Computed values

Calculations on AgGaSe₂ (Ibam) with PBEsol yield an atomic volume of 23 Å³ per atom. When AgGaSe2 (I-42d) is measured, the volume is 24.42 Å³/atom (diffraction).

Calculations on Cs₂NbI₆ (Fm3̄m) with r2SCAN yield an atomic volume of 44 Å³ per atom.

Calculations on ZrTaNb (P3m1) with MACE-MPA-0 (machine-learned potential) yield an atomic volume of 20 Å³ per atom.

With r2SCAN, we obtain for Zr3Ni4Sb2As2 (I-42m) an atomic volume of 19 Å³ per atom.